Computed values

* In1 Pt2 U1 (I4/mmm, No. 139), biaxial ε∥ = +2%, (001) plane: rev-vdW-DF2 density of states within about 0.4 eV of the Fermi level 1.596 states/eV per atom, largest spin moment on one atom 1.580 μB
* Cu1 Fe3 O1 (Pm-3m, No. 221): PBEsol+DMFT largest lasting moment of a d shell in the paramagnet 1.845 μB, largest instantaneous moment of a d shell 2.372 μB, mass enhancement of the quasiparticles 4.596
* Co6NiTa2Si2 (P3m1): DFT-HSE06 volume 11.8 Å³ per atom
* As1 Ga4 P1 Sb2 (Amm2, No. 38): sX-LDA computed smallest direct gap 0.342 eV, median energy of the optical transitions 3.774 eV
* Al1 O1 (Imm2, No. 44), biaxial ε∥ = -3%, (010) plane: TASK (remark: doubtful) hole mass (harmonic mean over directions) 1.014 m_e
* C6H4BClF3NO2 (C2/c): r2SCAN+D3(BJ)-ATM volume 11.8 Å³ per atom [experiment: volume = 12.17 Å³/atom (120 K, diffraction)]
* Ag9 Cu1 (C2/m, No. 12), -1% axial strain in the [001] direction: EAM (force field) energy relative to the unstrained cell 0.447 meV/atom, uniaxial stress, positive in tension -0.887 GPa
* SrCoIn (Pnma): DFT-HSE06 bulk modulus 49 GPa
* Hf4 Mn1 Pd3 (P4/mmm, No. 123): HISS computed band gap 0.00 eV
* Mo1 Nb1 Se1 Te3 (P-6m2, No. 187): r2SCAN+rVV10 density 7.166 g/cm³, mean distance to the nearest neighbour 2.713 Å, lattice constant a 3.559 Å, lattice constant c 27.48 Å, mean distance from the Nb site to its 6 nearest neighbours 2.702 Å
* Ag1 Al1 Ga4 Se8 (P-42m, No. 111), in the unit cell of AgIn₄AlSe₈: DFT-r2SCAN mean distance to the nearest neighbour 2.468 Å, mean distance from the Ga site to its 4 nearest neighbours 2.505 Å
* Mn1 Rh1 Se4 (C2/m, No. 12): r2SCAN+rVV10 density of states within about 0.2 eV of the Fermi level 0.453 states/eV per atom, spin polarisation near the Fermi level 9.38 %, largest spin moment on one atom 3.273 μB